| formula | space group | system | method | remark | effective mass of electrons [m_e] | experiment |
|---|---|---|---|---|---|---|
| PbGeSi₂O₈ | #143 | - | revTPSS | - | 0.84 | - |
| Sr₂HfTiO₆ | #87 | - | DFT (PBEsol) | doubtful | 0.76 | - |
| HfGeO4 | Cmmm | +2% biaxial strain in the (001) plane | DFT (LDA) | - | 0.35 | - |
| WMo₂S₆ | #8 | -1.5% isotropic strain within the (001) plane | GFN1-xTB (tight binding) | doubtful | 0.80 | - |
| GeCSi₂O₈ | #143 | at p = 10 GPa | DFT (PBE) | - | 0.74 | - |
| K₃NaSe₂O₆ | #147 | - | DFT (r2SCAN) | - | 1.33 | - |
| tetragonal ZrOS | #129 | [110] axis strained uniaxially by +2% | DFT (PBEsol) | - | 0.41 | - |
| rock-salt AgBr | Fm-3m | +1% biaxial strain in the (111) plane | AM05 | - | 0.20 | unstrained AgBr (Fm-3m): electron mass 0.282 mₑ (a polaron mass, not the bare band mass, by cyclotron resonance) |
| WCrO₆ | #11 | +3% biaxial strain in (001), no Poisson relaxation | DFT (LDA) | - | 1.47 | - |
| Li₃Hg₂SbO₆ | #12 | - | AM05 | - | 0.28 | - |
| K₂H₂OS | #6 | - | DFT (PBEsol) | - | 0.45 | - |
| Al₂O₃ | #148 | - | PBE+D3(BJ) | - | 0.39 | - |